Q: What does GGA-PBEsol give for MgGaAlSeSTe₂ in P1 (+1% biaxial strain in the (010) plane)?
A: The average volume per atom is 27.8 A^3/atom.

Q: What does EAM (force field) give for Mo2PtAg in Pmm2?
A: The average volume per atom is 16.7 A^3/atom.

Q: What does HSE give for D022 Pd₃In?
A: The average volume per atom is 16.0 A^3/atom.

Q: What does SevenNet-l3i5 (machine-learned potential) give for CrNi₂ in P6₃/mmc?
A: The average volume per atom is 10.8 A^3/atom.

Task: estimate the GGA-PBEsol result for Ca₄TeSeF₄ in Cmmm (+1% biaxial strain in the (001) plane).
Answer: average volume per atom 18.3 A^3/atom

Task: estimate the r²SCAN+D3(BJ) result for Ag₅F₄Br in I4/m.
Answer: average volume per atom 16.1 A^3/atom

Task: estimate the GGA-PBEsol result for MgScTi in P3m1.
Answer: average volume per atom 20.6 A^3/atom

Task: estimate the r²SCAN result for V₆Ge₂P in P-62m.
Answer: average volume per atom 13.4 A^3/atom

Task: estimate the r²SCAN result for InGa₂Al₃P₆ in P-4m2 (at 1 GPa).
Answer: average volume per atom 21.0 A^3/atom

Task: estimate the r²SCAN+D3(BJ) result for Ti₂WAl₉ in Fmmm.
Answer: average volume per atom 15.0 A^3/atom

Task: estimate the rev-vdW-DF2 result for WZ InAs (-1.6% uniaxial strain along [0001]).
Answer: average volume per atom 29.4 A^3/atom
In experiments on unstrained InAs (F-43m), the volume is 27.79 Å³/atom (diffraction).

Task: estimate the optB88-vdW result for Cs₃K₂AuSb₂ in R-3m.
Answer: average volume per atom 41.7 A^3/atom

Task: estimate the LDA result for HfRuIrAl in F-43m.
Answer: average volume per atom 14.7 A^3/atom

Task: estimate the HSE06+D3(BJ) result for N in C2/c (remark: doubtful: it relaxed to a cell whose proportions differ from the given one's by over 8%).
Answer: average volume per atom 20.9 A^3/atom

Q: What does GGA-PBEsol give for Ca2Mg4Pd3Pt in Amm2?
A: The average volume per atom is 20.4 A^3/atom.

Task: estimate the WC result for Sc₂C in P-3m1 (-0.5% biaxial strain in the (0001) plane).
Answer: average volume per atom 17.4 A^3/atom

Task: estimate the HSE result for Sc6In2GaS3 in C2/m.
Answer: average volume per atom 20.2 A^3/atom

Task: estimate the HISS+SOC result for Sn₂Pb₂S₃Se in Pmmm.
Answer: average volume per atom 26.0 A^3/atom

Q: What does PET-MAD-S 1.6+D3(BJ) (machine-learned potential) give for In₃Al₂AsSb₄ in R3m (at 2 GPa)?
A: The average volume per atom is 29.7 A^3/atom.

Task: estimate the HSE result for Ta₂Mo₂C₃ in R3m.
Answer: average volume per atom 11.6 A^3/atom

Task: estimate the r²SCAN result for In₂Ga₃BN₆ in Pmm2.
Answer: average volume per atom 11.6 A^3/atom

Task: estimate the PET-MAD-S 1.6 (machine-learned potential) result for Zr₃Cu₄Si₂ in P-62m.
Answer: average volume per atom 15.4 A^3/atom
As measured, it has a volume of 15.55 Å³/atom (diffraction).

Task: estimate the optB86b-vdW result for Sc₃AlN in Cmmm.
Answer: average volume per atom 17.1 A^3/atom

Q: What does PET-MAD-S 1.6 (machine-learned potential) give for Cd2HgZnSe4 in R3m?
A: The average volume per atom is 27.5 A^3/atom.